Calculated properties

| Crystal | Space group | Case | Theory | Remark | Result | experiment |
|---|---|---|---|---|---|---|
| zinc-blende ZrC | F-43m | - | WC | doubtful: it includes the strain energy of another functional's geometry | energy relative to the rock-salt phase 691.4 meV/atom | - |
| Zn5S4Te | I-4m2 | - | Stillinger-Weber (force field) | - | atomic volume 21.7 Å3/atom | - |
| CrCdS2 | #160 | on the lattice of CdCrSe2 | DFT (PBEsol) | - | average nearest-neighbour interatomic distance 2.510 Å; average S-site bond length (4 nearest neighbors) 2.555 Å | - |
| RuTiPb2O6 | #25 | +0.8% biaxial strain in the (001) plane | DFT (PBE) | - | length of lattice vector a 3.987 Å; lattice constant b 8.085 Å; lattice parameter c 3.957 Å; ρ 8.585 g/cm^3; average nearest-neighbour interatomic distance 2.067 Å; shortest Pb–neighbor distance in the first coordination shell 2.561 Å | - |
| Cs3KRb2Cl3Br3 | Cmm2 | +2.4% biaxial strain in the (010) plane | PW91 | - | calculated minimum direct energy gap 4.049 eV | - |
| SiSn | #160 | -3% biaxial strain in the (0001) plane | DFT (PBE) | - | calculated minimum direct energy gap 0.552 eV | - |
| Al3InP4 | #6 | at 0.5 GPa | GFN1-xTB (tight binding) | - | atomic volume 22.5 Å3/atom | - |
| Mn3Pt | #221 | - | PET-OMat-S (machine-learned potential) | not the ground state | atomic volume 13.1 Å3/atom | volume = 14.08 Å³/atom (diffraction) |
| CdCl2-type nickel dichloride | - | +2% biaxial strain in the (0001) plane, other dimensions held | DFT-LDA | - | largest local magnetic moment (spin contribution) 1.362 μB; strain energy 6.612 meV/atom; average in-plane normal stress (+ tensile, − compressive) 2.817 GPa | unstrained NiCl2 (R-3m): ordered moment = 2.11 μB (for Ni) |
| Al3GaN4 | #215 | +0.8% biaxial strain in the (001) plane | DFT (PBEsol) | - | static k value 9.0 | - |
| Ba2Pd4PBi3 | P4mm | - | PET-OMat-S (machine-learned potential) | - | E_form -0.56 eV atom⁻¹ | - |
| ZrTi2SrO6 | #123 | at 8 GPa | DFT (r2SCAN) | doubtful | largest local magnetic moment (spin contribution) 0.000 μB | - |